Calculated properties

gamma-Si3N4 (Fd-3m) by DFT (LDA) (remark: doubtful: it includes the strain energy of another functional's geometry) → formation energy -1.44 eV/atom [experimental value: formation enthalpy -776 kJ/mol (powder, oxide melt drop solution calorimetry)]
LiCo₃C (Pm-3m, No. 221), ferromagnetic by DFT (PBE) → formation energy 0.05 eV/atom